cubic MgCNi3 in Pm-3m (biaxial ε∥ = -3%, (001) plane) was studied in GGA-PBEsol, where its out-of-plane (c-axis) ρλ product equals 10.40 10⁻¹⁶ Ω m², its ΔE vs. the undeformed cell equals 25.61 meV per atom and its average in-plane normal stress (+ tensile, − compressive) equals -13.70 GPa.

K4SeS in P4/mmm was studied in DFT-LDA, where its Hill shear modulus equals 9.92 GPa, its Hill-averaged Young's modulus equals 25.87 GPa, its maximum phonon frequency at Γ (simulation cell) equals 179.8 cm^-1, its Poisson's ratio νH in the Hill approximation equals 0.304, its longitudinal acoustic velocity (polycrystalline average) equals 3.956 km/s and its polycrystalline transverse sound velocity equals 2.098 km/s.

half-Heusler LuPdSb was studied in PET-OMat-S (machine-learned potential), where its longitudinal acoustic velocity (polycrystalline average) equals 3.995 km/s, its polycrystalline transverse sound velocity equals 2.200 km/s and its elastic-constant Debye temperature TD equals 256.4 K.

In the lab, Pd (Fm-3m) shows a Poisson's ratio of 0.39 (polycrystal, 295 K), a longitudinal speed of sound of 4540 m/s (fcc, 293 K), a transverse speed of sound of 1900 m/s (fcc) and a Debye temperature of 275 K (fcc, 298 K, calorimetric). Within PET-OMAD-S (machine-learned potential), Pd is found to have a Poisson's ratio νH in the Hill approximation of 0.425, a longitudinal acoustic velocity (polycrystalline average) of 4.526 km/s, a polycrystalline transverse sound velocity of 1.631 km/s and an elastic-constant Debye temperature TD of 226.0 K.

Within PET-OMat-S (machine-learned potential), tetragonal AlBP2 in P-4m2 (biaxial ε∥ = -0.75%, (110) plane) (remark: without LO-TO splitting) is found to have a highest-frequency Γ mode without LO–TO splitting of 674 cm^-1.

Within GGA-PBE, zinc-blende ZnS (+1.5% strain applied along the [111] axis) is found to have a ΔE vs. the undeformed cell of 1.538 meV per atom and a uniaxial stress σ (positive in tension) of 1.682 GPa.

In experiments on Sc (P63/mmc), the bulk modulus is 54.6 GPa (hcp). Within r²SCAN, hcp Sc is found to have a bulk modulus B0 of 55 GPa.

ScInN2 in R-3m was studied in PET-OMat-S (machine-learned potential), where its formation energy from the elements equals -0.84 eV atom⁻¹.

In experiments on unstrained CdS (P63mc), the volume is 25.12 Å³/atom (diffraction). Within GGA-PBE, greenockite (CdS) (biaxial ε∥ = +0.5%, (0001) plane) is found to have a volume per atom of 26.1 Å3/atom.

hexagonal RuVN2 (ruthenium vanadium nitride) in P-6m2 was studied in r²SCAN (remark: without LO-TO splitting), where its highest-frequency Γ mode without LO–TO splitting equals 615 cm^-1.

Within r²SCAN, NbTaMo2 in Cmmm (remark: doubtful) is found to have an average electron speed at the Fermi level of 6.126 10⁵ m/s.

Tl3TaSe4 in I-43m (on the lattice of Tl3TaS4) was studied in DFT-LDA, where its theoretical lowest direct band-gap energy E_dir equals 1.873 eV.

orthorhombic GeSi3 in Fmm2 (under uniaxial strain of +2% in the [100] direction, other dimensions fixed) was studied in PET-OMat-S (machine-learned potential), where its ΔE vs. the undeformed cell equals 4.506 meV per atom and its uniaxial stress σ (positive in tension) equals 3.169 GPa.

Within PET-OMat-S (machine-learned potential), tetragonal TiTa2C3 (titanium tantalum carbide) in I4/mmm is found to have a formation energy from the elements of -0.77 eV atom⁻¹.

Within GGA-PBEsol, TiTaW2 in P4mm is found to have a directionally averaged resistivity–mean free path product of 5.685 10⁻¹⁶ Ω m², a basal-plane ρλ of 5.153 10⁻¹⁶ Ω m², an out-of-plane (c-axis) ρλ product of 7.163 10⁻¹⁶ Ω m², a Poisson's ratio νH in the Hill approximation of 0.347, a longitudinal acoustic velocity (polycrystalline average) of 4.566 km/s and a polycrystalline transverse sound velocity of 2.208 km/s.

tetragonal Li2CN2 in I4/mmm (biaxial ε∥ = -3%, (001) plane) was studied in DFT-LDA, where its average electron effective mass equals 0.66 m₀.

In the lab, unstrained Si (Fd-3m) shows a volume of 20.02 Å³/atom (298 K, diffraction). hexagonal diamond Si (biaxial ε∥ = +1%, (0001) plane) was studied in spline MEAM (force field), where its volume per atom equals 20.4 Å3/atom.

orthorhombic Sc2InGaN4 (scandium indium gallium nitride) in Cmmm was studied in r²SCAN, where its formation energy from the elements equals -1.07 eV atom⁻¹.

Within MACE-MPA-0 (machine-learned potential), hexagonal Pd3Cu3Sn2 intermetallic in P-6m2 is found to have a single-crystal elastic constant C44 of 37.43 GPa, a Poisson's ratio νH in the Hill approximation of 0.347, a longitudinal acoustic velocity (polycrystalline average) of 4.084 km/s, a polycrystalline transverse sound velocity of 1.976 km/s and an elastic-constant Debye temperature TD of 264.3 K.

Experiment gives ZnGa2Se4 (I-4) a density of 5.21 g/cm³ (defect chalcopyrite, structure assignment uncertain). defect chalcopyrite ZnGa2Se4 in I-4 was studied in GGA-PBEsol (remark: doubtful), where its D_calc equals 5.252 g/cm³ and its average nearest-neighbor distance ⟨dNN⟩ equals 2.427 Å.

CsCl-type RhAl was studied in GGA-PBE, where its volume per atom equals 13.5 Å3/atom.

tetragonal CdZnS2 (cadmium zinc sulfide) in P-4m2 was studied in RPBE, where its formation energy from the elements equals -0.70 eV atom⁻¹.

orthorhombic MgTe (magnesium telluride) in Cmc21 was studied in GGA-PBEsol, where its Hill shear modulus equals 11.14 GPa, its Hill-averaged Young's modulus equals 30.33 GPa, its maximum phonon frequency at Γ (simulation cell) equals 275.6 cm^-1, its Poisson's ratio νH in the Hill approximation equals 0.361, its longitudinal acoustic velocity (polycrystalline average) equals 3.688 km/s and its polycrystalline transverse sound velocity equals 1.718 km/s.

Within GGA-PBEsol, rock-salt ScP in Fm-3m is found to have a ρ(300 K) of 12.1 micro-ohm cm.